Computed values

IrSrSi$_3$ (space group I4mm) / PET-OMat, Reuss's bound at 300 K (on a structure that the potential relaxed and DFT didn't) / MLIP-predicted bulk modulus (Reuss average) at 300 K: 97 GPa
Ge$_2$As$_2$Se$_3$S$_2$ (space group P$\bar{3}$m1) / vdW-DF-cx / enthalpy of formation: -0.16 eV atom⁻¹
YCF2 (space group R-3m) / hybrid DFT (HSE06) / theoretical smallest direct gap: 5.92 eV
Ni$_3$Sb (space group I4/mmm) / DFT (r2SCAN) / net magnetic moment μ: 0.00 μ_B/atom
NaZnP (space group P4/nmm) / r2SCAN+rVV10 / mean atomic volume: 18.3 Å³/atom
potassium dithioferrate (space group C2/c) / DFT (r2SCAN) / maximum atomic magnetic moment μ$_{max}$: 3.24 Bohr magnetons / magnetisation μ$_{0M}$: 0.00 T / E(lowest non-FM order) − E(FM): -563 meV per magnetic atom; vs measured: ordered moment = 2.43 μB (powder, for Fe, neutron diffraction)
ScMg2Zr2 (space group I4/mmm) / DFT (r2SCAN) / theoretical bandgap energy: 0.00 eV
FeLuB$_4$ (space group Cmmm) / DFT (r2SCAN) / shear modulus: 196.3 GPa / modulus of elasticity in tension: 448 GPa
Pt$_2$Sc$_3$Y$_2$ (space group C2/c) / DFT (r2SCAN) / density: 7.01 g cm⁻³ / ΔE vs. competing phases: 55 meV per atom / cohesive energy: 5.38 eV atom⁻¹ / density of states at the Fermi level: 1.17 per eV per atom
Al$_2$GaPt$_2$ (space group P$\bar{3}$m1), wavelength: 633, thickness: 10 / DFT (PBE) / CIE 1976 a,b chroma: 6 / solar absorption efficiency of a flat surface: 45 % / visible light transmittance of a film 10 nm thick: 24 % / width of the hyperbolic energy window: 0.00 eV / polarised reflectance contrast ΔR at 633 nm: 8 points
Pb$_2$BaP$_2$ (space group R$\bar{3}$m) / DFT (r2SCAN) / density: 6.50 g cm⁻³ / cohesive energy: 3.43 eV atom⁻¹ / density of states at the Fermi level: 0.02 per eV per atom
In$_3$Ta$_3$O$_{12}$B$_2$ (space group P31m) / DFT (r2SCAN) / mean atomic volume: 13.4 Å³/atom
Nb$_2$AcKO$_7$ (space group Cc) / DFT (r2SCAN) / density: 6.16 g cm⁻³ / cohesive energy: 6.48 eV atom⁻¹
SnSbTe (space group P$\bar{3}$m1) / HSE06 with spin-orbit coupling / SOC-included electronic gap at the HSE06 level: 0.03 eV / E$_{inv}$ (HSE06, negative for inverted bands): -0.79 eV
NaCsO$_2$ (space group P6$_3$/mmc) / DFT (r2SCAN) / mean atomic volume: 18.8 Å³/atom
Ga$_6$S$_7$ (space group P$\bar{3}$m1), gap: own, wavelength: 1550, thickness: 500 / r2SCAN with independent particles and r2SCAN's gap, at long wavelengths / n(0) (IPA): 2.54 / Δn(ω→0) in the IPA: 0.011